Simulation summary

We ran GFN1-xTB (tight binding) on In4P3Sb in Amm2 (-0.75% biaxial strain in the (100) plane) and found that its strain energy per atom is 0.923 meV/atom and its mean in-plane stress σ_∥ (positive = tensile) is -0.698 GPa.
We ran PBEsol on Ca4PbTe5 in I4/mmm (at 0.5 GPa) (remark: doubtful) and found that its static ε_r is 22.9.
We ran HSE06 on YAgZn2 in Fm-3m and found that its calculated E_gap is 0.00 eV.
When NiAl (CsCl structure, Pm-3m) is measured, the band gap is 0 eV (metallic, no gap). When nickel monoaluminide in P6/mmm is calculated with HSE06, the calculated E_gap is 0.00 eV.
We ran rVV10 on Au3Ga3SSe5 in Cm and found that its near-Fermi-level density of states (DOS, window half-width ≈ 0.4 eV) is 0.324 states/eV per atom.
We ran r²SCAN on Sr2Co3Ge in R-3m (remark: doubtful: it relaxed to a cell whose proportions differ from the given one's by over 8%) and found that its bulk elastic modulus is 60 GPa.
When Ag2CuIn in I4/mmm is calculated with LDA (remark: doubtful), the mean magnitude of the group velocity on the Fermi surface is 11.42 10⁵ m/s.
When Zr3MoS4Se2Te2 in P1 is calculated with HSE06+D3(BJ) (remark: doubtful: it includes the strain energy of another functional's geometry), the ΔE_f is -1.18 eV per atom.
When Pt4AgTiCu4 in Pmmm (-3% biaxial strain in the (100) plane) is calculated with HSE06, the calculated E_gap is 0.00 eV.
We ran r²SCAN on VRh2Ir in Ama2 and found that its near-Fermi-level density of states (DOS, window half-width ≈ 0.2 eV) is 0.519 states/eV per atom.
We ran LDA on HfSnS2Se2 in P-3m1 (-1.5% biaxial strain in the (0001) plane, other dimensions held) and found that its calculated E_gap is 0.00 eV.
We ran LDA on Sn3SSe2Te3 in P3m1 and found that its near-Fermi-level density of states (DOS, window half-width ≈ 0.2 eV) is 0.579 states/eV per atom.
We ran r²SCAN on Mg2CdZnSe4 in P-4m2 (+2% biaxial strain in the (110) plane, other dimensions held) (remark: without LO-TO splitting) and found that its highest Γ-point phonon frequency is 321 1/cm.
We ran r²SCAN on RaSrBr4 in R-3m (+3% biaxial strain in the (0001) plane, other dimensions held) and found that its avg. NN distance r_NN is 3.290 Å, its minimum first-shell coordination distance d_min of Br is 3.185 Å and its first-shell Br bond distance (max.) is 3.932 Å.
We ran r2SCAN+SOC on Ta3IrGa5 in P-62m and found that its volume per atom is 15.7 Å^3/atom.
We ran LDA on K4SiGeSb4 in I222 (on the lattice of K4SiGeAs4) and found that its calculated E_gap is 0.00 eV.
We ran optB86b-vdW on ScGaN2 in R-3m and found that its volume per atom is 10.4 Å^3/atom.
We ran SevenNet-0 (machine-learned potential) on KGeO6I in P312 (remark: without LO-TO splitting) and found that its highest Γ-point phonon frequency is 643 1/cm.
We ran OFR2 on Au2InBi2Sb in P-4m2 and found that its near-Fermi-level density of states (DOS, window half-width ≈ 0.4 eV) is 0.429 states/eV per atom.
When Sc4IrAg3 in P4/mmm is calculated with r²SCAN, the a is 3.313 Å, the lattice constant c is 13.88 Å, the calculated density is 7.579 g/cm^3 and the avg. NN distance r_NN is 2.890 Å.
When tellurium dioxide in Fdd2 (+1% uniaxial strain along [010]) is calculated with HSE06, the first-shell O bond distance (max.) is 2.121 Å and the average Poisson strain is -0.351 %.
Experimentally, NiCuSb2 (P-3m1) has a volume of 18.26 Å³/atom (diffraction). When NiCuSb2 in P-3m1 is calculated with CHGNet 0.3.0 (machine-learned potential), the volume per atom is 18.5 Å^3/atom.
When Au2InSn3 in P-4m2 is calculated with LDA, the ΔE_f is -0.12 eV per atom.
When Ta2NbMo2Rh in I4/mmm is calculated with r2SCAN+SOC, the volume per atom is 16.4 Å^3/atom.